Calculated properties

tetragonal PZO [I4/m] by HSE06 → volume 17.6 A^3/atom; vs measured: PbZrO3 (Pbam): volume = 14.25 Å³/atom (300 K, diffraction)
tetragonal SnAlPt₆ [P4/mmm], (112) facet by r²SCAN (remark: on (112), with the saddle 0.13 eV below the gas) → H₂O dissociation barrier starting from the gas-phase molecule at the r2SCAN level 0.00 eV
monoclinic Zn₈Ta₇O₂₈As [Cm] by r2SCANh → volume 13.2 A^3/atom
Gd3(BO3)2F3 [C2/c] by r²SCAN → ΔE_f -3.61 eV atom⁻¹
monoclinic AlGaCu₂Te₄ [C2] by r2SCAN+rVV10 → shear modulus 28 GPa, Young's modulus (Y) 72 GPa
rutile titania by r²SCAN → shear modulus 121 GPa, Young's modulus (Y) 309 GPa; vs measured: shear modulus = 111 GPa (rutile), Young's modulus = 283 GPa (rutile, ceramic)
cubic Re₂VTi [Fm3̄m], (311) facet by r²SCAN → work function Φ 4.02 eV
orthorhombic Sn₆PdSr₂ [Cmce] by r²SCAN → shear modulus 28 GPa, Young's modulus (Y) 72 GPa